Simulation summary

When AlAsS2Se2 (No. 81) is calculated with PET-MAD-S 1.6+D3(BJ) (machine-learned potential), the bulk modulus is 19 GPa.

When W2FeMnSi4 (No. 26) ((2+2) SL) is calculated with MACE-MPA-0 (machine-learned potential), the bulk modulus is 155 GPa.

When K2La2BiSb (Pmm2) (2 + 2 superlattice) is calculated with MACE-MPA-0 (machine-learned potential), the bulk modulus is 31 GPa.

When PtPdGeSi (No. 6) ((1+1) SL) is calculated with MACE-MPA-0 (machine-learned potential), the bulk modulus is 145 GPa.

We ran PET-OMat-S+D3(BJ) (machine-learned potential) on In2IBr (No. 12) ((2+2) SL) and found that its bulk modulus is 18 GPa.

We ran MACE-MPA-0+D3(BJ) (machine-learned potential) on In2AgCuS4 (No. 115) ((1+1) SL) and found that its bulk modulus is 64 GPa.

We ran PET-OMAD-S (machine-learned potential) on Ba4BiSb (P4/mmm) (2 + 2 superlattice) and found that its bulk modulus is 23 GPa.

When Ta4MoWCo2 (P4/mmm) (1 + 1 superlattice) is calculated with PET-OMat-S (machine-learned potential), the bulk modulus is 203 GPa.

We ran PBEsol+D3(BJ) on LaAl2SbO6 (No. 123) ((1+1) SL) and found that its bulk modulus is 216 GPa.

When diamond-cubic Ge (Fd-3m) is calculated with DFT (LDA), the bulk modulus is 68 GPa. In the lab, it shows a bulk modulus of 75 GPa (diamond, 300 K).

When Nb2VTaAs2P2 (No. 31) ((2+2) SL) is calculated with PET-OMAD-S (machine-learned potential), the bulk modulus is 171 GPa.

When NiCoFe (No. 25) ((1+1) SL) is calculated with EAM (force field), the bulk modulus is 154 GPa. As measured, NiCoFe (alloy, Fm-3m) has a bulk modulus of 177 GPa (from single-crystal sound velocities).

We ran MACE-MPA-0 (machine-learned potential) on InBAl2Sb2As2 (No. 25) and found that its bulk modulus is 57 GPa.

We ran PET-OMat-S (machine-learned potential) on Ni3Co3Fe2 (No. 115) and found that its bulk modulus is 175 GPa.

We ran MEAM (force field) on NiCo2Mn (No. 156) and found that its bulk modulus is 185 GPa.

When MoZnSrBaO6 (No. 216) ((1+1) SL) is calculated with PET-OMAD-S+D3(BJ) (machine-learned potential), the bulk modulus is 152 GPa.

We ran DFT (PBEsol) on GaAlAs2 (No. 156) ((1+1) SL) and found that its bulk modulus is 72 GPa.

When WSiGe (No. 123) ((1+1) SL) is calculated with DFT (PBE), the bulk modulus is 194 GPa.

When ZrHf2CBN (No. 6) ((1+1) SL) is calculated with PET-OMat-S (machine-learned potential), the bulk modulus is 206 GPa.

We ran DFT (PBEsol) on scandium aluminate (ScAlO3) (No. 221) and found that its bulk modulus is 217 GPa. In the lab, ScAlO3 (GdFeO3-type perovskite, Pnma) shows a bulk modulus of 218 GPa (isothermal, from high-pressure compression).

When SnGeSi4 (No. 119) ((1+1) SL) is calculated with DFT (PBEsol), the bulk modulus is 77 GPa.

We ran SevenNet-0 (machine-learned potential) on Ta2LuLaO8 (No. 5) ((1+1) SL) and found that its bulk modulus is 139 GPa.

When NbSiCSn (No. 31) is calculated with MACE-MPA-0 (machine-learned potential) (remark: doubtful: it relaxed to a cell whose proportions differ from the given one's by over 8%), the bulk modulus is 137 GPa.

When Ge4S2TeSe (No. 6) ((1+1) SL) is calculated with rVV10, the bulk modulus is 28 GPa.

We ran MACE-MPA-0 (machine-learned potential) on ScLuLa6 (No. 25) ((1+1) SL) and found that its bulk modulus is 32 GPa.

We ran DFT (PBE) on Zn4S2TeSe (No. 115) ((1+1) SL) and found that its bulk modulus is 58 GPa.

We ran PET-OMat-S (machine-learned potential) on YAgTe2 (No. 122) and found that its bulk modulus is 34 GPa.

We ran DFT (PBE) on LuYO3 (No. 164) ((2+2) SL) and found that its bulk modulus is 147 GPa.

When Nb3Ta3As2P4 (No. 44) ((1+1) SL) is calculated with SevenNet-0 (machine-learned potential), the bulk modulus is 171 GPa.

When MoWSe2S2 (No. 187) ((2+2) SL) is calculated with GFN1-xTB (tight binding), the bulk modulus is 54 GPa.

When Zn2Hg2Cd2Se3S3 (No. 6) ((1+1) SL) is calculated with PET-OMat-S (machine-learned potential), the bulk modulus is 50 GPa.

When ThAg2 (P6/mmm) is calculated with PET-OMat-S (machine-learned potential), the bulk modulus is 81 GPa.